Calculated properties

[DFT (r2SCAN)] LiNb3O8 (lithium triniobate) (C2/c, #15): enthalpy of formation = -2.86 eV per atom
[r2SCAN+rVV10] TcBr3 (Pmmn): enthalpy of formation = -0.50 eV per atom
[r2SCAN+rVV10] BaAg2GeSeS3 (P1, #1): enthalpy of formation = -0.91 eV per atom
[DFT (r2SCAN)] β-sodium gallate: enthalpy of formation = -2.06 eV per atom
[r2SCAN+rVV10] NaCl-type neptunium monoselenide: enthalpy of formation = -1.70 eV per atom
[DFT (r2SCAN)] spinel MgSc2Se4 (Fd-3m): enthalpy of formation = -1.83 eV per atom
[r2SCAN+U+rVV10] CoBr2·2H2O (C2/m, #12): enthalpy of formation = -0.96 eV per atom
[DFT (r2SCAN)] SrSnF6 (Fm-3m, #225): enthalpy of formation = -3.32 eV per atom
[DFT (r2SCAN)] chrysoberyl (beryllium aluminum oxide): enthalpy of formation = -3.23 eV per atom [measured: formation enthalpy -2300.8 kJ/mol, or -3.4066 eV/atom (chrysoberyl, 298 K)]
[DFT (r2SCAN)] KSbB2O6 (Cc): enthalpy of formation = -2.21 eV per atom
[DFT (r2SCAN)] strontium ye'elimite (Sr4Al6O12(SO4)) (I-43m, #217): enthalpy of formation = -3.12 eV per atom
[DFT (r2SCAN)] Ba3Nb5O15 (P4/mbm): enthalpy of formation = -3.12 eV per atom
[DFT (r2SCAN)] matlockite-type SrClF (P4/nmm): enthalpy of formation = -3.61 eV per atom
[DFT (r2SCAN)] K3GdV2O8 (P21/m, #11): enthalpy of formation = -2.79 eV per atom
[r2SCAN+U] ErFe3(BO3)4 (erbium iron borate) (R32, #155): enthalpy of formation = -2.50 eV per atom
[DFT (r2SCAN)] SrScO(BO3) (Pnma, #62): enthalpy of formation = -3.31 eV per atom
[DFT (r2SCAN)] Zr(PO4)F (C2/c, #15): enthalpy of formation = -3.17 eV per atom
[DFT (r2SCAN)] Sr5Co2N4 (P4/ncc, #130): enthalpy of formation = -0.68 eV per atom
[r2SCAN+rVV10] YBr3 (yttrium(III) bromide) (R-3, #148): enthalpy of formation = -2.13 eV per atom [measured: formation enthalpy -845.6 kJ/mol (298 K, solution calorimetry in 4 N HX)]
[DFT (r2SCAN)] EuFe2As2 (europium iron arsenide) (I4/mmm, #139): enthalpy of formation = -0.65 eV per atom
[r2SCAN+rVV10] Bi2SeS2 (Immm, #71): enthalpy of formation = -0.37 eV per atom
[DFT (r2SCAN)] LaY2TaO7 (Cmcm, #63): enthalpy of formation = -3.72 eV per atom
[r2SCAN+rVV10] Ag2HgGeTe4 (I-42m, #121): enthalpy of formation = -0.08 eV per atom
[DFT (r2SCAN)] RbAlF4 (P4/mbm): enthalpy of formation = -3.65 eV per atom